Computed values

crystal	space group	system	functional	result	measured
delafossite copper(I) gallium oxide	-	-	LDA	elastic constant C33 559.2 GPa; elastic constant C44 29.85 GPa; Poisson's ratio (Hill average) 0.350; longitudinal speed of sound in a polycrystal 6.654 km/s; transverse speed of sound in a polycrystal 3.195 km/s; elastic Debye temperature 484.1 K	-
cristobalite-type BPO4	I-4	+0.5% biaxial strain in the (001) plane	PBEsol	elastic constant C33 156.0 GPa; elastic constant C44 60.70 GPa; energy relative to the unstrained cell 0.078 meV/atom; mean in-plane stress, positive in tension 0.409 GPa; Poisson's ratio (Hill average) 0.107; longitudinal speed of sound in a polycrystal 7.027 km/s	-
layered LiRhO2	-	(0001)-plane biaxial strain: -2%	PBEsol	elastic constant C33 176.7 GPa; elastic constant C44 39.06 GPa; energy relative to the unstrained cell 7.408 meV/atom; mean in-plane stress, positive in tension -6.251 GPa; Poisson's ratio (Hill average) 0.336; longitudinal speed of sound in a polycrystal 5.744 km/s	-
ordered Zr0.5Hf0.5C	P4/mmm, #123	lattice fixed to that of ZrTaC2	r2SCAN	elastic constant C33 662.8 GPa; elastic constant C44 186.6 GPa; Drude plasma energy (mean over directions) 3.322 eV; Drude plasma energy (in the basal plane) 3.325 eV; Drude plasma energy (along c) 3.317 eV; resistivity times mean free path, ρλ (mean over directions) 31.24 10⁻¹⁶ Ω m²	-
SrPd2P2	I4/mmm, #139	-	PBEsol	elastic constant C33 203.2 GPa; elastic constant C44 69.31 GPa; Poisson's ratio (Hill average) 0.294; longitudinal speed of sound in a polycrystal 5.267 km/s; transverse speed of sound in a polycrystal 2.847 km/s; elastic Debye temperature 366.8 K	Debye temperature = 302 K (single crystal, calorimetric, relaxation calorimetry)
NaYSe2	R-3m	-	LDA	elastic constant C33 63.16 GPa; elastic constant C44 26.51 GPa; Poisson's ratio (Hill average) 0.238; longitudinal speed of sound in a polycrystal 4.245 km/s; transverse speed of sound in a polycrystal 2.488 km/s; elastic Debye temperature 284.7 K	-
InAlO3	R3m, #160	(0001)-plane biaxial strain: -1.2%	PBEsol	elastic constant C33 337.5 GPa; elastic constant C44 105.2 GPa; energy relative to the unstrained cell 3.880 meV/atom; mean in-plane stress, positive in tension -4.505 GPa; Poisson's ratio (Hill average) 0.311; longitudinal speed of sound in a polycrystal 7.495 km/s	-
AlBAs2	R3m, #160	(0001)-plane biaxial strain: -0.8%	PBEsol	elastic constant C33 234.9 GPa; elastic constant C44 51.02 GPa; energy relative to the unstrained cell 1.458 meV/atom; mean in-plane stress, positive in tension -1.590 GPa; Poisson's ratio (Hill average) 0.235; longitudinal speed of sound in a polycrystal 6.377 km/s	-
YScAlN3	P3m1	-	PBEsol	elastic constant C33 428.8 GPa; elastic constant C44 125.0 GPa; Poisson's ratio (Hill average) 0.248; longitudinal speed of sound in a polycrystal 8.571 km/s; transverse speed of sound in a polycrystal 4.960 km/s; elastic Debye temperature 731.5 K	-
anhydrous cadmium sulfate (CdSO4)	I-4, #82	-	PBEsol	elastic constant C33 13.02 GPa; elastic constant C44 4.83 GPa; Poisson's ratio (Hill average) 0.363; longitudinal speed of sound in a polycrystal 2.284 km/s; transverse speed of sound in a polycrystal 1.058 km/s; elastic Debye temperature 136.0 K	-
chalcopyrite GaP0.5As0.5	-	-	PBEsol	elastic constant C33 122.0 GPa; elastic constant C44 61.34 GPa; Poisson's ratio (Hill average) 0.242; Vickers hardness (empirical estimate) 7.271 GPa; longitudinal speed of sound in a polycrystal 5.443 km/s; transverse speed of sound in a polycrystal 3.175 km/s	-
xenotime-type lutetium(III) phosphate	-	-	PBEsol	elastic constant C33 381.6 GPa; elastic constant C44 81.55 GPa; Poisson's ratio (Hill average) 0.301; longitudinal speed of sound in a polycrystal 6.231 km/s; transverse speed of sound in a polycrystal 3.326 km/s; elastic Debye temperature 490.7 K	C33 = 382 GPa (Brillouin scattering), C44 = 84.6 GPa (Brillouin scattering), Poisson's ratio = 0.31 (Hill average of elastic constants measured by Brillouin scattering), longitudinal speed of sound = 6.396 km/s (single crystal, Hill average of earlier measured single-crystal elastic constants), transverse speed of sound = 3.35 km/s (as a Hill average, from the elastic constants), Debye temperature = 495.1 K (single crystal, from elastic constants)
In2NAs	P-4m2, #115	-	PBEsol	elastic constant C33 105.0 GPa; elastic constant C44 33.87 GPa; Poisson's ratio (Hill average) 0.355; Vickers hardness (empirical estimate) 4.011 GPa; longitudinal speed of sound in a polycrystal 4.350 km/s; transverse speed of sound in a polycrystal 2.061 km/s	-
TlYSe2	R-3m	-	PBEsol	elastic constant C33 78.10 GPa; elastic constant C44 31.12 GPa; Poisson's ratio (Hill average) 0.257; longitudinal speed of sound in a polycrystal 3.438 km/s; transverse speed of sound in a polycrystal 1.967 km/s; elastic Debye temperature 214.9 K	-
SrCu2Se2	I4/mmm, #139	-	LDA	elastic constant C33 127.9 GPa; elastic constant C44 15.85 GPa; Poisson's ratio (Hill average) 0.349; longitudinal speed of sound in a polycrystal 4.080 km/s; transverse speed of sound in a polycrystal 1.966 km/s; elastic Debye temperature 247.5 K	-
YNi2P2	I4/mmm	-	PBEsol	elastic constant C33 267.3 GPa; elastic constant C44 115.5 GPa; Poisson's ratio (Hill average) 0.258; longitudinal speed of sound in a polycrystal 6.627 km/s; transverse speed of sound in a polycrystal 3.786 km/s; elastic Debye temperature 524.1 K	-
NbMo3N4	P-6m2, #187	-	PBEsol	elastic constant C33 781.9 GPa; elastic constant C44 252.4 GPa; Poisson's ratio (Hill average) 0.236; longitudinal speed of sound in a polycrystal 8.687 km/s; transverse speed of sound in a polycrystal 5.103 km/s; elastic Debye temperature 781.4 K	-
ScGaAl2N4	P4mm	-1% uniaxial strain along [001]	PBEsol	elastic constant C33 437.6 GPa; elastic constant C44 217.3 GPa; energy relative to the unstrained cell 0.959 meV/atom; uniaxial stress, positive in tension -3.298 GPa; Poisson's ratio (Hill average) 0.202; longitudinal speed of sound in a polycrystal 9.684 km/s	-
ordered Cd0.5Zn0.5S	R3m, #160	-	PBEsol	elastic constant C33 122.2 GPa; elastic constant C44 20.72 GPa; Poisson's ratio (Hill average) 0.343; longitudinal speed of sound in a polycrystal 4.656 km/s; transverse speed of sound in a polycrystal 2.278 km/s; elastic Debye temperature 272.1 K	-
rutile germanium(IV) oxide	-	(001)-plane biaxial strain: +0.5%	PBEsol	elastic constant C33 537.5 GPa; elastic constant C44 139.2 GPa; energy relative to the unstrained cell 0.429 meV/atom; mean in-plane stress, positive in tension 1.730 GPa; Poisson's ratio (Hill average) 0.250; longitudinal speed of sound in a polycrystal 8.029 km/s	unstrained GeO2 (P42/mnm): C33 = 599.4 GPa (single crystal, ultrasonics); unstrained GeO2 (rutile structure, P42/mnm): C44 = 161.5 GPa (298 K); unstrained GeO2 (rutile, P42/mnm): longitudinal speed of sound = 8.56 km/s (298 K); unstrained GeO2 (tetragonal, P42/mnm): Poisson's ratio = 0.26
HfVNb2N4	P-6m2, #187	-	PBEsol	elastic constant C33 642.2 GPa; elastic constant C44 157.4 GPa; Poisson's ratio (Hill average) 0.256; longitudinal speed of sound in a polycrystal 7.667 km/s; transverse speed of sound in a polycrystal 4.391 km/s; elastic Debye temperature 670.3 K	-
BaAlGeH	P3m1, #156	-	PBEsol	elastic constant C33 63.12 GPa; elastic constant C44 43.49 GPa; Poisson's ratio (Hill average) 0.190; longitudinal speed of sound in a polycrystal 4.676 km/s; transverse speed of sound in a polycrystal 2.894 km/s; elastic Debye temperature 346.1 K	-
CuAlTe2	I-42d	-	PBEsol	elastic constant C33 79.35 GPa; elastic constant C44 34.01 GPa; Poisson's ratio (Hill average) 0.308; longitudinal speed of sound in a polycrystal 4.141 km/s; transverse speed of sound in a polycrystal 2.179 km/s; elastic Debye temperature 242.1 K	Debye temperature = 303 K (chalcopyrite)
B2NP	P-4m2, #115	+0.5% strain applied along the [001] axis	PBEsol	elastic constant C33 504.2 GPa; elastic constant C44 245.7 GPa; energy relative to the unstrained cell 0.293 meV/atom; uniaxial stress, positive in tension 2.279 GPa; Poisson's ratio (Hill average) 0.144; longitudinal speed of sound in a polycrystal 12.66 km/s	-
HfTi2N3	I4/mmm	-	PBEsol	elastic constant C33 571.4 GPa; elastic constant C44 146.1 GPa; Drude plasma energy (mean over directions) 6.709 eV; Drude plasma energy (in the basal plane) 7.771 eV; Drude plasma energy (along c) 3.777 eV; resistivity times mean free path, ρλ (mean over directions) 7.893 10⁻¹⁶ Ω m²	-
rhombohedral LaOF	R-3m	-	PBEsol	elastic constant C33 180.3 GPa; elastic constant C44 56.48 GPa; Poisson's ratio (Hill average) 0.305; longitudinal speed of sound in a polycrystal 5.563 km/s; transverse speed of sound in a polycrystal 2.948 km/s; elastic Debye temperature 393.3 K	-
2H-SnS2	P-3m1	at 4.5 GPa	PBE+D3(BJ)	elastic constant C33 74.15 GPa; elastic constant C44 24.39 GPa; Poisson's ratio (Hill average) 0.287	SnS2 (2H (also labelled 1T), trigonal berndtite, P-3m1) at ambient pressure: C33 = 39 GPa (single crystal, 295 K, rho*v_L^2 from time-domain Brillouin scattering velocity)
Ta3Al5	P4/mmm, #123	-	PBEsol	elastic constant C33 217.4 GPa; elastic constant C44 103.8 GPa; Poisson's ratio (Hill average) 0.299	-
wulfenite (lead molybdenum oxide)	I41/a, #88	-	PBEsol	elastic constant C33 96.32 GPa; elastic constant C44 25.97 GPa; Poisson's ratio (Hill average) 0.341; longitudinal speed of sound in a polycrystal 3.994 km/s; transverse speed of sound in a polycrystal 1.962 km/s; elastic Debye temperature 267.9 K	C33 = 95.2 GPa (single crystal, 293 K), C44 = 26.4 GPa (single crystal, 293 K), Poisson's ratio = 0.35, longitudinal speed of sound = 3630 m/s, transverse speed of sound = 1.899 km/s (298 K, Hill average from single-crystal elastic constants, ultrasonic pulse), Debye temperature = 190 K (from elastic constants)
Nb3ZrN4	P-6m2	-	r2SCAN	elastic constant C33 642.8 GPa; elastic constant C44 170.7 GPa; Poisson's ratio (Hill average) 0.243; longitudinal speed of sound in a polycrystal 8.399 km/s; transverse speed of sound in a polycrystal 4.894 km/s; elastic Debye temperature 727.6 K	-
ordered Cd0.5Zn0.5Te	P-4m2, #115	-	PBEsol	elastic constant C33 62.49 GPa; elastic constant C44 24.36 GPa; Poisson's ratio (Hill average) 0.328; longitudinal speed of sound in a polycrystal 3.484 km/s; transverse speed of sound in a polycrystal 1.763 km/s; elastic Debye temperature 187.3 K	-
KYS2	R-3m	-	PBEsol	elastic constant C33 76.77 GPa; elastic constant C44 28.55 GPa; Poisson's ratio (Hill average) 0.236; longitudinal speed of sound in a polycrystal 5.221 km/s; transverse speed of sound in a polycrystal 3.070 km/s; elastic Debye temperature 346.3 K	-